With r²SCANh, we obtain for C6H6N2O4Se (Cc) a computed band gap of 3.73 eV.
Calculations on 15R-ZnS (No. 160) with HSE06 yield a computed band gap of 3.41 eV. Experiment gives ZnS (phase not stated) a band gap of 3.8 eV (n-type).
With MACE-MPA-0 (machine-learned potential), we obtain for CaAgZnSi2 (No. 119) a c44 of 38.42 GPa, a Poisson's ratio (Voigt–Reuss–Hill average) of 0.282, a polycrystalline P-wave velocity of 5.003 km s⁻¹, a polycrystalline shear wave velocity of 2.757 km s⁻¹ and a Debye temperature from elastic constants of 344.4 K.
With HSE06, we obtain for Ti6AlPb (No. 187) a computed band gap of 0.00 eV.
With PBEsol, we obtain for MgNa2SnS4 (No. 111) (in the MgAg2SnS4 lattice) (remark: doubtful: two programs disagree under PBEsol) a hole effective mass (harmonic mean over directions) of 1.740 m0.
Calculations on InGa2Al3As6 (P3m1) with HSE06 yield a V/N of 23.7 Å³ per atom.
Calculations on NbWSe2Te2 (No. 156) ((0001)-plane biaxial strain: +1%) with r²SCAN+rVV10 yield a V/N of 24.4 Å³ per atom.
With PBEsol, we obtain for Lu2Cu2SrPbS6 (No. 38) (-0.75% uniaxial strain parallel to [100]) a computed minimum direct energy gap of 1.509 eV.
With MACE-MPA-0 (machine-learned potential), we obtain for CrTa4VB6 (P2/m) a bulk modulus B0 of 294 GPa.
With rSCAN, we obtain for Sr2CN2F2 (P-3m1) a computed minimum direct energy gap of 4.138 eV.
With r²SCAN+rVV10, we obtain for HP1-SiS2 a me* of 0.65 m0.
Calculations on Cs2Rh2NiS4 (No. 67) ((001)-plane biaxial strain: -2.4%) with HSE06 yield a computed minimum direct energy gap of 0.674 eV.
With PBEsol+DMFT, we obtain for Ni6GaAl5 (No. 65) a maximum dynamically screened moment of a d shell in the paramagnetic state of 0.045 μB, a maximum instantaneous local moment of a d shell of 0.937 μB and a quasiparticle mass renormalisation of 1.161.
With r²SCAN, we obtain for AgGa3As2Te2 (P-4m2) a formation energy per atom of -0.36 eV atom⁻¹.
With PBEsol, we obtain for ScAuGa (No. 187) a V/N of 17.9 Å³ per atom.
Calculations on CrMoO3 (R-3c) with r²SCAN yield a computed band gap of 0.00 eV.
Calculations on Sr2MoCdO6 (No. 225) with r²SCAN yield a density of 5.755 g/cc, an average nearest-neighbor distance of 2.133 angstrom, an a-axis lattice constant of 8.211 angstrom and an average distance from the Mo site to its 6 nearest neighbors of 1.903 angstrom.
Calculations on Mg2Hg3Zn2Te7 (R3m) (-2.25% biaxial strain in the (10-10) plane) with HSE06 yield a computed band gap of 0.91 eV.
With r²SCAN+rVV10, we obtain for ZrS3 (No. 11) a hole effective mass (harmonic mean over directions) of 0.722 m0. Measurements on it find a hole mass of 0.49 m_e (along a, nano-ARPES).
Calculations on Ir (+4.5% [110]/[001] shear strain) with HSE06 yield an electronic density of states near the Fermi level (within about 0.2 eV) of 0.669 states/eV per atom and a Fermi velocity averaged over the Fermi surface of 10.23 10⁵ m/s.
With DD-r²SCANH, we obtain for C6Cl4S4 (No. 14) a computed band gap of 3.19 eV.
Calculations on HfFeCu4 (No. 216) with HISS yield a magnetic moment per atom of 0.23 Bohr magnetons per atom.
Calculations on C28H18N2O2 (No. 14) (at 4.5 GPa) with optPBE-vdW yield a V/N of 8.0 Å³ per atom. In experiments on C28H18N2O2 (P21/c) at ambient pressure, the volume is 9.75 Å³/atom (296 K, diffraction).
With HSE06, we obtain for BaCa3Sn2Sb4 (No. 5) an electronic density of states near the Fermi level (within about 0.2 eV) of 0.265 states/eV per atom.